DFT results

Crystal, Symmetry, System, measured, Functional, Result
TlNaSe2S, Cm, -, -, DFT-PBEsol, formation energy from the elements -0.39 eV per atom
PdPt3, I4/mmm, "+3% (001) biaxial strain, out-of-plane dimension fixed", -, rMS-RPBEl, "near-Fermi-level density of states (DOS, window half-width ≈ 0.2 eV) 1.845 states/eV per atom; average vF 2.932 10⁵ m/s; strain energy 41.87 meV/atom; half-trace of the in-plane stress tensor (compression negative) 13.73 GPa"
ScTaO4, C2/c, -, -, HSE03, cell volume per atom 11.0 A^3/atom
MgBa4Te5, I4/mmm, -, -, vdW-DF2, formation energy from the elements -1.63 eV per atom
Hg5S2Se3, R3m, -, -, PET-OMAD-S (machine-learned potential), G_VRH 13.91 GPa; E_VRH 38.36 GPa; C11 76.99 GPa; C12 42.23 GPa; C13 38.15 GPa; C33 82.70 GPa
Bi3AuCu, P2_1/m, -, -, PET-OMat-S (machine-learned potential), incompressibility 52 GPa
MgNa2SnTe4, I-4, -, -, v2-sregTM, calculated VBM–CBM gap 1.47 eV
CoIn4, I4/mmm, -, -, WC, formation energy from the elements 0.14 eV per atom
RuPbTeO6, P312, "+2% (0001) biaxial strain, out-of-plane dimension fixed", -, DFT-PBEsol, calculated VBM–CBM gap 0.00 eV
AlN, F-43m, -, AlN (P63mc): volume 10.43 Å³/atom (diffraction), DFT (LDA), cell volume per atom 10.2 A^3/atom
AlInSe3, Cc, -, -, DFT-HSE06, lattice parameter a 6.910 Å; unit cell dimension b 12.31 Å; lattice parameter c 6.802 Å; D_calc 4.500 g/cm^3; average nearest-neighbour interatomic distance 2.405 Å; cell angle beta (conventional cell) 105.0 degrees
HgCdC4N4S4, I-4, -, "refractive index 1.7489 (single crystal, at 656.3 nm, along c, 293 K)", r2SCAN+D3(BJ)-ATM, average ε∞ 3.424; direction-averaged n(0) 1.850; birefringence Δn (ne − no) -0.208
Al3Cu2IrY3, P-62m, -, -, DFT-r2SCAN, cell volume per atom 19.3 A^3/atom
Ir2CaBaGe6, Amm2, under 6 GPa pressure, -, DFT-r2SCAN, largest Ca–ligand distance in the first coordination shell 3.461 Å; change in cell volume -5.426 %
ZnCa2Sr, P4/mmm, -, -, HSE12s, wavenumber of the lowest-lying optical phonon at the Brillouin zone centre (negative if imaginary) 56.96 cm-1
SnZnAs2, R3m, -, "SnZnAs2 (I-42d): thermal conductivity 5.6 W/(m K) (polycrystal, 300 K, flash thermal diffusivity); SnZnAs2 (chalcopyrite, I-42d): thermal conductivity 15 W/(m K) (300 K)", DFT-PBEsol, wavenumber of the lowest-lying optical phonon at the Brillouin zone centre (negative if imaginary) 44.51 cm-1; mean κ_lat (T = 300 K) 13.24 W m⁻¹ K⁻¹; lattice contribution to the thermal conductivity normal to the c axis at room temperature 15.43 W m⁻¹ K⁻¹; lattice contribution to the c-axis thermal conductivity at room temperature 8.868 W m⁻¹ K⁻¹; isotropic average of the lattice thermal conductivity tensor at room temperature in the absence of isotopic disorder 13.59 W m⁻¹ K⁻¹